{"formula": "lutetium rhodium hydride (LuRhH6)", "sg": "R-3m", "xc": "SG4", "bulk modulus [GPa]": 91}
{"formula": "BiSbO4", "sg": "Cmc21", "xc": "DFT-PBEsol", "mean electron effective mass [m_e]": 1.33}
{"formula": "Lu2SnSe", "sg": "R-3m", "xc": "DFT-HSE06", "remark": "doubtful: it includes the strain energy of another functional's geometry", "formation energy [eV/atom]": -1.2}
{"formula": "MgZnSSe", "sg": "P4/mmm", "xc": "DFT-r2SCAN", "remark": "without LO-TO splitting", "highest zone-center phonon frequency [cm-1]": 259}
{"formula": "monoclinic InSe", "xc": "B1WC", "calculated smallest direct gap [eV]": 2.010, "lab value": "InSe (hexagonal layered): smallest direct gap = 1.4 eV"}
{"formula": "anatase TiO2", "sg": "I41/amd", "xc": "DFT-r2SCAN", "lowest optical phonon at the zone centre (negative if imaginary) [cm⁻¹]": 137.6, "mean lattice thermal conductivity at 300 K [W/(m K)]": 10.24, "lattice thermal conductivity along the c axis at 300 K [W/(m K)]": 7.142, "lab value": "TiO2 (I41/amd): thermal conductivity = 4.3 W/(m K) (film, 345 nm, along c, 295 K, time-domain thermoreflectance); TiO2 (anatase, I41/amd): thermal conductivity = 5.7 W/(m K) (300 nm polycrystalline sputtered film, through-thickness, electrical conductivity below 3 S/m, pulsed light heating thermoreflectance)"}
{"formula": "Al2SiO5", "sg": "Pnnm", "xc": "r2SCAN+D3(BJ)", "mean electronic relative permittivity": 2.662, "long-wavelength refractive index (mean over directions)": 1.631, "lab value": "refractive index = 1.64 (andalusite, at 589 nm, single value)"}
{"formula": "L12 Ni3Mn", "sg": "Pm-3m", "case": "lattice fixed to that of Ni3Pd", "xc": "DFT-HSE06", "density of states within about 0.2 eV of the Fermi level [states/eV per atom]": 0.366, "spin polarisation near the Fermi level [%]": -47.29, "largest spin moment on one atom [μB]": 4.072, "lab value": "unstrained Ni3Mn (Pm-3m): ordered moment = 3.18 μB (powder, for Mn, ordered, W = 0.905, neutron diffraction)"}
{"formula": "scandium oxide (Sc2O)", "sg": "P-3m1", "xc": "vdW-DF-cx", "density of states within about 0.2 eV of the Fermi level [states/eV per atom]": 0.925, "mean Fermi velocity [10⁵ m/s]": 2.410}
{"formula": "intermetallic TiNbGa2", "sg": "P4/mmm", "xc": "r2SCAN+D3(BJ)", "volume [Å³/atom]": 16}
{"formula": "Ba2Sn3O8", "sg": "C2/m", "case": "+0.75% biaxial strain in the (001) plane", "xc": "DFT-HSE06", "longest distance from Sn to its first shell of neighbours [Å]": 2.210, "strain normal to the (001) plane [%]": -0.752}
{"formula": "CaAuAgGe2", "sg": "I-4m2", "xc": "DFT-PBEsol", "lowest optical phonon at the zone centre (negative if imaginary) [cm⁻¹]": 43.43}
{"formula": "titanium tantalum nitride (TiTa2N)", "sg": "P4/nmm", "xc": "DFT-r2SCAN", "formation energy [eV/atom]": -0.9}
{"formula": "CdVPd2", "sg": "P4/mmm", "xc": "DFT-r2SCAN", "resistivity times mean free path, ρλ (in the basal plane) [10⁻¹⁶ Ω m²]": 9.586, "resistivity times mean free path, ρλ (along c) [10⁻¹⁶ Ω m²]": 10.38}
{"formula": "Hg4Se2STe", "sg": "Pm", "xc": "PET-OMat-S (machine-learned potential)", "remark": "without LO-TO splitting", "highest zone-center phonon frequency [cm-1]": 219}
{"formula": "Fr2AsCl5", "sg": "I4mm", "xc": "r2SCAN+SOC", "volume [Å³/atom]": 37}
{"formula": "β-Co2P2O7", "xc": "DFT-r2SCAN", "volume [Å³/atom]": 11, "lab value": "volume = 11.36 Å³/atom (298 K, diffraction)"}
{"formula": "HfZrPtS6", "sg": "Cm", "xc": "GW (G0W0@HSE06)", "calculated smallest direct gap [eV]": 2.192}
{"formula": "vanadium tin selenide (VSn2Se6)", "sg": "R-3", "xc": "DFT (LDA)", "remark": "not the ground state; doubtful", "density of states within about 0.2 eV of the Fermi level [states/eV per atom]": 0.504}
{"formula": "Cd3Hg2S4Te", "sg": "Imm2", "case": "at 4 GPa", "xc": "Stillinger-Weber (force field)", "lowest optical phonon at the zone centre (negative if imaginary) [cm⁻¹]": 44.79}
{"formula": "Ca2Rh3Sb", "sg": "R-3m", "case": "on the lattice of Ca2Rh3As", "xc": "DFT-PBEsol", "density of states within about 0.2 eV of the Fermi level [states/eV per atom]": 0.525, "Drude plasma energy (mean over directions) [eV]": 3.539, "Drude plasma energy (in the basal plane) [eV]": 3.147, "Drude plasma energy (along c) [eV]": 4.215, "resistivity times mean free path, ρλ (mean over directions) [10⁻¹⁶ Ω m²]": 17.60, "resistivity times mean free path, ρλ (in the basal plane) [10⁻¹⁶ Ω m²]": 20.35}
{"formula": "Cs4Hg2PAs", "sg": "P-6m2", "xc": "DFT-r2SCAN", "formation energy [eV/atom]": -0.2}
{"formula": "L21 MnCo2Ge", "case": "(001)-plane biaxial strain: -4.5%", "xc": "DFT-r2SCAN", "net magnetic moment [μB/atom]": 1.3, "lab value": "unstrained MnCo2Ge (Fm-3m): saturation moment per atom = 1.232 μB"}
{"formula": "Al3InAsSb3", "sg": "Cm", "xc": "PET-OMat-S (machine-learned potential)", "shear modulus (Hill average) [GPa]": 27.03, "Young's modulus (Hill average) [GPa]": 68.57, "highest zone-centre vibration of the computed cell [cm⁻¹]": 323.4, "energy of mixing from In4AsSb3 and Al4AsSb3 in the I-42m structure [meV/atom]": 5.647, "Poisson's ratio (Hill average)": 0.269, "Vickers hardness (empirical estimate) [GPa]": 4.081}
{"formula": "Hf4CN3", "sg": "P4/mmm", "xc": "DFT-PBEsol", "volume [Å³/atom]": 12}
{"formula": "Ti3InN", "sg": "Pm-3m", "xc": "DFT-PBEsol", "formation energy [eV/atom]": -1.0}
{"formula": "titanium gallium nitride (TiGaN2)", "sg": "R3m", "xc": "PET-OMat-S (machine-learned potential)", "remark": "without LO-TO splitting", "highest zone-center phonon frequency [cm-1]": 655}
{"formula": "TiSnPt2S7Te", "sg": "Cm", "xc": "DFT-PBEsol", "bulk modulus [GPa]": 49}
{"formula": "intermetallic Ti2WAl", "sg": "P4/mmm", "xc": "DFT-r2SCAN", "lattice constant a [Å]": 3.248, "lattice constant c [Å]": 6.103, "density [g/cm³]": 7.905, "mean distance to the nearest neighbour [Å]": 2.737}
{"formula": "magnesium cadmium mercury telluride (MgCdHg2Te4)", "sg": "P-42m", "xc": "SCAN+rVV10", "volume [Å³/atom]": 34}
{"formula": "Al3GaP2Sb2", "sg": "Pm", "xc": "DFT (LDA)", "hole mass (harmonic mean over directions) [m_e]": 0.254, "energy of mixing from Al2PSb and Ga2PSb in the Pmc21 structure [meV/atom]": 0.227}
{"formula": "intermetallic Zr5V", "sg": "C2/m", "xc": "MACE-MPA-0 (machine-learned potential)", "volume [Å³/atom]": 22}